SnGe3 in P63mc, +1.5% uniaxial strain along [0001] by LDA -> calculated band gap 0.00 eV
WTaSe₃Te in P3m1, no. 156, ε_biax = +2.4% in the (0001) plane, all other strains zero by rev-vdW-DF2 -> calculated band gap 0.00 eV
Sr₂ZrTiO₆ in I4/m, no. 87, +1.5% biaxial strain parallel to (100) by TPSS -> calculated band gap 2.72 eV
VZrC₂ in P4/mmm, no. 123 by r²SCAN -> calculated band gap 0.00 eV
cubic calcium titanate by HSEsol -> calculated band gap 3.28 eV [experiment: CaTiO3 (Pnma): band gap 3.6 eV (approximate)]
SrTi3O6 in R32 by TPSS -> calculated band gap 0.00 eV
Li2ZrTeO6 in R3, +1.6% biaxial strain in the (0001) plane by GW (G₀W₀@PBEsol) -> calculated band gap 4.76 eV [experiment: unstrained Li2ZrTeO6 (R3): band gap 4.08 eV]
Na4SeSO8 in F222, -1.2% uniaxial strain along [100] by optB86b-vdW -> calculated band gap 4.00 eV
BiCl3 in Pm-3m by GGA-PBE -> calculated band gap 1.25 eV
ScAl₄BN₆ in P3m1, no. 156 by optB88-vdW -> calculated band gap 2.63 eV
ScSn2BiO6 in Imm2, at 6 GPa by GGA-PBE -> calculated band gap 0.69 eV
GeSiO₄ in Cmmm, no. 65 by HSE -> calculated band gap 4.68 eV
ZrSnO4 in C2, +1.5% biaxial strain in the (001) plane by HSE06@PBE -> calculated band gap 4.28 eV
In₂SeS, two-dimensional structure by AM05 -> calculated band gap 1.74 eV
LiAsP₃O₁₀H in C2, no. 5 by HSEsol -> calculated band gap 5.90 eV
VNbO4 in P-4m2, at 4 GPa by GGA-PBE -> calculated band gap 0.00 eV
BaMnS₃ in P6₃/mmc, no. 194 by LDA -> calculated band gap 0.00 eV
Hg4GeS6 in Cc, +1.5% biaxial strain in the (001) plane, other dimensions held by HSE06@PBE -> calculated band gap 1.11 eV
boron nitride in P6̄m2, no. 187 by r²SCAN -> calculated band gap 4.90 eV [experiment: optical gap 6.04 eV (deep-UV cryogenic micro-photoluminescence of the exciton)]
NbSSe, two-dimensional structure, biaxial strain ε_∥ = +3% by GGA-PBEsol -> calculated band gap 0.00 eV
HfNb₅N₆ in P6̄m2, no. 187, uniaxial strain ∥ [112̄0]: +2.4% by optB86b-vdW -> calculated band gap 0.00 eV
cubic perovskite potassium nickel trifluoride, uniaxial strain ∥ [110]: +2.4% by HSEsol -> calculated band gap 5.93 eV [experiment: unstrained KNiF3 (cubic perovskite, Pm-3m): band gap 6.2 eV (approximate value)]
SnSi₇C₈ in Pm, no. 6, shear strain of +3% between the [010] and [100] directions by GFN1-xTB (tight binding) -> calculated band gap 2.11 eV
InAlO3 in C2/m, +1.5% uniaxial strain along [001] by WC -> calculated band gap 2.30 eV
GaAl3As4 in Amm2, -1.2% biaxial strain in the (100) plane by GGA-PBEsol -> calculated band gap 1.01 eV [experiment: unstrained Ga0.25Al0.75As (alloy, F-43m): band gap 2.0 eV (300 K, indirect, Schottky barrier photoresponse)]
LuGaGe in Imma, no. 74 by GGA-PBE -> calculated band gap 0.00 eV
ω-niobium in P6/mmm, no. 191 by RPBE -> calculated band gap 0.00 eV [experiment: Nb (phase not stated): band gap 0 eV (a metal, no gap)]
HfC in P63/mmc, at 10 GPa by GGA-PBE -> calculated band gap 0.00 eV
osmium diselenide in Pnnm, no. 58, at the lattice parameters of FeSe₂ by GGA-PBE -> calculated band gap 0.44 eV
CuZn2O3 in P3m1 by vdW-DF-C09 -> calculated band gap 0.00 eV
cesium in P6₃/mmc, no. 194 by GGA-PBE -> calculated band gap 0.00 eV [experiment: Cs (phase not stated): band gap 0 eV (metallic, no gap)]
Cs2ZrPCl in P-6m2 by GGA-PBEsol -> calculated band gap 0.00 eV